DFT results

r2SCAN+rVV10 gives titanium diselenide (TiSe₂) (R3̄m) (spin polarisation off) a formation energy per atom of -1.29 eV per atom.

r²SCAN gives Ag₂InAlTe₄ (I4̄) a formation energy per atom of -0.41 eV per atom.

r²SCAN predicts that Zr₂Ta₃Ga₂Ge₂ (P2₁/c) has a formation energy per atom of -0.65 eV per atom.

r²SCAN predicts that Na₂BeSiO₄ (Pca2₁) has a formation energy per atom of -2.67 eV per atom.

r²SCAN gives TaW₇ (P4/mmm) a formation energy per atom of -0.05 eV per atom.

r2SCAN+rVV10 predicts that Gd3Pd4Si4 (Immm) has a formation energy per atom of -0.97 eV per atom.

r²SCAN gives Mg₃Rh₄As (I4/mmm) a formation energy per atom of -0.59 eV per atom.

r2SCAN+U predicts that CaBiVO₅ (Pbca) has a formation energy per atom of -2.49 eV per atom.

r2SCAN+rVV10 predicts that Mg₅CdO₆ (C2/m) has a formation energy per atom of -2.69 eV per atom.

r²SCAN gives ThPdGa₅ (P4/mmm) a formation energy per atom of -0.50 eV per atom.

GGA-PBEsol gives Ba₃Pd₂Zn₃ (Cmcm) a formation energy per atom of -0.40 eV per atom.

r2SCANh predicts that Bi15SbO24 (P1) has a formation energy per atom of -1.25 eV per atom.

HSE06+D3 predicts that Rb2ZnGeTe4 (I-42m) has a formation energy per atom of -0.71 eV per atom.

When ThAl2 (P6/mmm) is measured, the formation enthalpy is -140 kJ/mol (298 K, direct synthesis calorimetry). r2SCAN+rVV10 predicts that ThAl₂ (P6₃/mmc) has a formation energy per atom of -0.45 eV per atom.

r²SCAN gives CaFe2O4-type NaV₂O₄ a formation energy per atom of -2.57 eV per atom.

r²SCAN predicts that Ti₃O₃N₂ (Cmcm) has a formation energy per atom of -2.60 eV per atom.